crystal	space group	system	theory	result
rhombohedral Na2Hg(CO3)2	#148	-	DFT-HSE06	magnetization M 0.00 Bohr magnetons per atom
rhombohedral Th3PaO8	#166	pH: 7	a Pourbaix diagram (r2SCAN, with tabulated energies of ions and oxides)	Pourbaix decomposition energy at pH 7 and 1.23 V 0.13 eV per atom; dissolved plus gaseous atom fraction on an O- and H-free basis (pH = 7, E = 1.23 V) 0.0 %; Pilling–Bedworth ratio for the O-containing solids formed at pH 7 and 1.23 V 1.1